Simulation summary

As measured, HfN (Fm-3m) has a volume of 11.53 Å³/atom (diffraction).
Task: estimate the GGA-PBEsol result for rocksalt HfN.
Answer: volume 11.3 Å³/atom

Task: estimate the GGA-PBEsol result for a sheet of GaTe.
Answer: EA 3.82 eV

Task: estimate the GGA-PBEsol result for the lanthanum titanium gallium sulfide La2TiGaS6 (Fm-3m).
Answer: average DOS within approximately ±0.2 eV of the Fermi level 0.543 states/eV per atom

Task: estimate the DFT-LDA result for ZrPtSe4 (P21/m) (remark: doubtful: the gap is so narrow that the bands may be inverted).
Answer: effective mass of electrons 0.69 m_0